r2SCAN predicts that rhombohedral Rb2CoNp3O12 [#166] has a volume of 16.4 Å³ per atom.

r2SCAN gives tetragonal Ba2Au3InSn4 [#115] a volume of 27.1 Å³ per atom.

As measured, TaIrSi (Pnma) has a volume of 14.64 Å³/atom (diffraction). r2SCAN gives monoclinic TaIrSi [#11] a volume of 14.7 Å³ per atom.

r2SCAN predicts that orthorhombic Ca3B2N4 [#71] has a volume of 13.6 Å³ per atom.

r2SCAN gives monoclinic Sr6AuSn2 [#14] a volume of 40.8 Å³ per atom.

r2SCAN gives Ca3WO5Cl2 [Pnma] a volume of 16.7 Å³ per atom.

r2SCAN predicts that Sr2LaPd4Ge4 [Immm] has a volume of 21.7 Å³ per atom.

r2SCAN predicts that monoclinic La6Si11 [#14] has a volume of 22.7 Å³ per atom.